* KIr4O8 (I4/m), +1% uniaxial strain along [001]: MACE-MPA-0 (machine-learned potential) V/N 13 Å³/atom; vs lab value: unstrained KIr4O8 (I4/m): volume = 12.23 Å³/atom (110 K, diffraction)
* SbNiO₃ (R3, #146): MACE-MPA-0 (machine-learned potential) (remark: without LO-TO splitting) highest phonon wavenumber at q = 0 (without LO–TO splitting) 602 cm-1